Calculated properties

Compound; Space group; Case; Method; Remark; Result; lab value
ZrGaAl2; Fmmm, No. 69; -; MS-PBEl; -; V/N 18 Å3/atom; -
Ba2RuTlO6; Fm-3m, No. 225; -; LDA; "not the ground state; doubtful: it includes the strain energy of another functional's geometry"; ΔH_f -2.0 eV per atom; -
Hf6CNO; P312, No. 149; ε = -4.5% along [1-100], all other strain components zero; HSE06; -; theoretical bandgap energy 0.0 eV; -
Zr4AuIn; P2/m; -; PBEsol; -; "near-Fermi-level density of states (DOS, window half-width ≈ 0.4 eV) 0.908 states/eV per atom; Γ-point frequency of the computational cell's topmost phonon branch 218.7 1/cm"; -
MgSnPAs; Cc; -; PBEsol; -; "hole conductivity effective mass (directional harmonic mean) 0.189 m_e; G_H 23.55 GPa; E_Hill 61.87 GPa; Γ-point frequency of the computational cell's topmost phonon branch 348.4 1/cm; ν_VRH 0.314; aggregate compressional wave velocity V_P 4.685 km s⁻¹"; -
hexagonal LiO; P63/mmc; -1.5% uniaxial strain along [11-20], other dimensions held; DD-RSH-CAM; -; theoretical minimum direct band gap 6.974 eV; unstrained LiO (P63/mmc): optical gap = 3.0 eV (powder, 295 K, UV/Vis diffuse reflectance)
Ca3SSe2; P-3m1, No. 164; at 1 gigapascals; PET-OMat-S+D3(BJ) (machine-learned potential); -; V/N 24 Å3/atom; -
zirconia; P4_2/nmc, No. 137; +2% (100) biaxial strain; PBEsol; -; V/N 11 Å3/atom; unstrained ZrO2 (P42/nmc): volume = 11.16 Å³/atom (diffraction)
KLi2P; R3m, No. 160; -; LDA; -; hole conductivity effective mass (directional harmonic mean) 0.574 m_e; -
PtGe2; Pnnm; -; optPBE-vdW; -; V/N 19 Å3/atom; volume = 17.39 Å³/atom (diffraction)
sulfur; C222_1, No. 20; -; rVV10; -; lowest ω_opt(Γ) (< 0 if imaginary) 77.13 1/cm; -
Ga5Al3TeSe7; P3m1, No. 156; -2.25% (0001) biaxial strain; HSE06+D3(BJ); -; V/N 23 Å3/atom; -
LiVS3; Cm, No. 8; -; PET-MAD-S 1.6 (machine-learned potential); -; lowest ω_opt(Γ) (< 0 if imaginary) 108.9 1/cm; -
CsKSe; P42/mmc; -; revM11; -; theoretical minimum direct band gap 6.079 eV; -
ZnInGaGeN4; Pm; on the lattice of ZnInGaSnN4; PBEsol; -; lowest ω_opt(Γ) (< 0 if imaginary) 105.8 1/cm; -
CaAlGeH; P3m1; -; SevenNet-l3i5 (machine-learned potential); without LO-TO splitting; ω_max(Γ) 1332 1/cm; -
SrPdH4; Immm, No. 71; -; PET-OMAD-S (machine-learned potential); -; bulk modulus K 40 GPa; -
Fe7NiN2; I4/mmm, No. 139; -; HSE06; -; "near-Fermi-level density of states (DOS, window half-width ≈ 0.2 eV) 0.264 states/eV per atom; degree of spin polarisation around E_F -70.10 %; largest atomic spin magnetic moment 3.236 Bohr magnetons"; -
Ag4Sn2S2Te3Se; P1, No. 1; -; PBEsol; -; theoretical bandgap energy 0.0 eV; -
Ti3RhCo2; P4/mmm; -; r2SCAN; -; net magnetic moment μ 0.4 Bohr magnetons per atom; -
Cs3SO4Cl; P-43m, No. 215; -; vdW-DF2; -; ΔH_f -2.0 eV per atom; -
BaPdO3; C2/m; -; PBEsol0; -; theoretical minimum direct band gap 4.153 eV; -
LuAgSe2; P2/m; -; PET-OMat-S (machine-learned potential); -; bulk modulus K 49 GPa; -
GaAl2P3; I-4m2, No. 119; -1% (001) biaxial strain; r2SCAN; -; "lowest ω_opt(Γ) (< 0 if imaginary) 108.8 1/cm; directionally averaged lattice thermal conductivity κ_L at 300 K 48.88 W/(m K); κ_L perpendicular to c at 300 K 54.55 W/(m K); isotropic average of the lattice thermal conductivity tensor at 300 K in the absence of isotopic disorder 50.05 W/(m K)"; -
InBP2; R3m, No. 160; -; PET-OMAD-S (machine-learned potential); without LO-TO splitting; ω_max(Γ) 703 1/cm; -
Zn5SSe4; R3m; +1.2% biaxial strain in the (11-20) plane; PBEsol; without LO-TO splitting; ω_max(Γ) 307 1/cm; -
TlScF6; R-3; -; PBEsol; -; static ε_r 8; -
Cu5Si; P-62m; -2% uniaxial strain along [11-20]; r2SCAN; -; "near-Fermi-level density of states (DOS, window half-width ≈ 0.2 eV) 0.289 states/eV per atom; elastic strain energy 1.765 meV per atom; stress along the uniaxial loading direction (positive for tension) -1.863 GPa"; -
CuInSb; P4/nmm; -; AM05; -; V/N 22 Å3/atom; -
ordered Sn0.5Si0.5P; Cm, No. 8; -; rVV10; doubtful: it relaxed to a cell whose proportions differ from the given one's by over 8%; "near-Fermi-level density of states (DOS, window half-width ≈ 0.4 eV) 0.088 states/eV per atom; Γ-point frequency of the computational cell's topmost phonon branch 443.3 1/cm; ΔE_mix vs. R3m SiP and R3m SnP 33.73 meV per atom"; -
MgZnYSi2; Pmmm, No. 47; -; PET-MAD-S 1.6 (machine-learned potential); doubtful: the cell and its end members may not have kept one structure; ΔE_mix vs. P4/mmm Mg2YSi2 and P4/mmm Zn2YSi2 -21.71 meV per atom; -
GaTe; R-3m; +1.5% uniaxial strain along [11-20], other dimensions held; r2SCAN+D3(BJ); -; theoretical bandgap energy 0.4 eV; unstrained GaTe (layered, C2/m): band gap = 1.8 eV (0 K)